Simulation summary

## V₂TiZrN₄ (No. 10), +2.4% biaxial strain parallel to (001)
r²SCAN results
remark: doubtful
maximum first-shell Zr–neighbour separation r_max: 2.218 Å
lattice strain Δd/d_0 of the (001) planes: -1.841 %

## Al₂O₃ (No. 148)
HSEsol results
theoretical band-gap energy: 7.69 eV
experimental value: Al2O3 (R-3c): band gap = 8.8 eV

## NbTaK₂O₆ (No. 123)
GGA-PBE results
average volume per atom: 13.0 Å³ per atom

## Al₂Sc₂YN₅ (No. 160)
PET-MAD-S 1.6+D3(BJ) (machine-learned potential) results
average volume per atom: 10.6 Å³ per atom

## PdTe2 (P-3m1), at 2 GPa
GGA-PBE results
average volume per atom: 25.1 Å³ per atom
experimental value: PdTe2 (P-3m1) at ambient pressure: volume = 23.90 Å³/atom (113 K, diffraction)

## Zn₂SSe (No. 156), +1% biaxial strain parallel to (0001)
r²SCAN results
remark: without LO-TO splitting
highest optical phonon frequency at Γ: 302 cm^-1

## InS (No. 58), +3.6% biaxial strain parallel to (100)
MACE-MPA-0 (machine-learned potential) results
remark: doubtful: it relaxed to a cell whose proportions differ from the given one's by over 8%
average volume per atom: 25.3 Å³ per atom
experimental value: unstrained InS (Pnnm): volume = 23.29 Å³/atom (diffraction)

## Zn₂MgO₃ (No. 44), +2% uniaxial deformation along [010]
GGA-PBE results
reciprocal of the direction-averaged inverse hole effective mass: 0.675 m_0
E_strain: 1.637 meV atom⁻¹
uniaxial stress (+ tensile, − compressive): 2.190 GPa

## W₂ThLaB₈ (No. 38), +0.75% biaxial strain parallel to (001)
r²SCAN results
average volume per atom: 11.6 Å³ per atom

## Ni₂NbZrSi₄ (No. 47)
GGA-PBEsol results
theoretical band-gap energy: 0.00 eV

## NiFe₃As₈ (No. 10)
GGA-PBE results
E_f: -0.26 eV/atom

## Li₆O₂ClBr (No. 123)
r²SCAN results
cell parameter a: 3.902 Å
lattice parameter c: 7.807 Å
calculated density: 2.640 g/cc
average nearest-neighbor distance: 2.102 Å
shortest Li–neighbor distance in the first coordination shell: 1.914 Å
maximum first-shell Li–neighbour separation r_max: 1.989 Å